Formula; Symmetry; System; expt.; Method; Result
K3BiAs6Se12; P-3, #147; -; -; HSE06; computed band-gap energy 2.14 eV
Hf5Tl2C3; R-3m; -; -; r2SCAN; incompressibility 150 GPa
LaNiB3O7; Cmme, #67; -; -; r2SCAN+U+rVV10; net spin moment 0.00 μB/atom
Na2SrMnV2O8; P21/c; interstitial Ti; -; r2SCAN+U; net spin moment change of the simulation cell after inserting one titanium atom 2 μB
YBO3; Cmcm, #63; -; -; r2SCAN; "mass density 4.50 g/cc; decomposition energy ΔEd (compound minus competing phases) -82 meV atom⁻¹; energy of cohesion 7.14 eV atom⁻¹"
Ba2CuO2I; P21/m, #11; -; -; r2SCAN+rVV10; "hole polaron level above the VBM 1.06 eV; EST (hole) 0.47 eV"
BaSm2W4O16; C2/c, #15; -; -; HSE06; ΔHf -2.66 eV atom⁻¹
LiWSbO6; Pna21; -; -; derived from HSE06, and from the study of self-trapping (r2SCAN, with the carrier's self-interaction removed); computed band-gap energy reduced by the depth of the small hole polaron level 1.98 eV
tetragonal LaVO4; I41/amd; Co on V's site; -; the study of a defect (r2SCAN, against HSE06's band edges); defect formation energy (DFE) with EF at the center of the band gap, under defect-favoring growth conditions 1.44 eV
(131) Zr3NiN surface; Cmcm, #63; no spin; -; r2SCAN; surface energy per unit area 2.06 J m⁻²
ScAu2; I4/mmm, #139; -; -; r2SCAN; volume 18.3 Å3/atom
Ca2Bi2Te5; P-3m1; -; -; r2SCAN+rVV10; volume 33.9 Å3/atom
Ta2Ru; I4/mmm; -; -; r2SCAN; volume 16.5 Å3/atom
ZnHfF6; Fm-3m, #225; -; -; r2SCAN+rVV10; ΔHf -3.53 eV atom⁻¹
(110) RbClF surface; P4/mmm, #123; -; -; DD-RSH-CAM, as a correction to r2SCAN+rVV10; "DD-RSH-CAM ionization potential 7.74 eV; E_vac − E_CBM (DD-RSH-CAM) 1.27 eV"
(100) BiRhSe surface; P213, #198; -; -; RPBE; adsorption energy of CO calculated with the RPBE functional -1.35 eV
ordered Hf0.0625Ti0.9375N; Im-3m, #229; -; -; r2SCAN; "mass density 6.03 g/cc; decomposition energy ΔEd (compound minus competing phases) 8 meV atom⁻¹; energy of cohesion 6.72 eV atom⁻¹; electronic density of states at the Fermi level N(EF) 0.35 per eV per atom"
cubic MoC; Fm-3m; -; -; r2SCAN; net spin moment 0.00 μB/atom
Be2Sn2As3P; C2, #5; -; -; HSE06 with spin-orbit coupling where it matters, at 300 K; HSE06 density-of-states hole mass mdh 0.29 m0
SiPN3; P21, #4; -; -; r2SCAN+rVV10; volume 11.1 Å3/atom
Mg3Zr2O7; I4/mmm, #139; -; -; r2SCAN; net spin moment 0.00 μB/atom
TbFeO3; Pnma; -; formation enthalpy = -1384 kJ/mol (compiled experimental thermochemistry); r2SCAN+U+rVV10; ΔHf -2.91 eV atom⁻¹
BaAs2; Pc, #7; -; volume = 28.99 Å³/atom (diffraction); r2SCAN; volume 30.2 Å3/atom
Ca4Ni2CuC5; C2/m; -; -; r2SCAN; volume 15.8 Å3/atom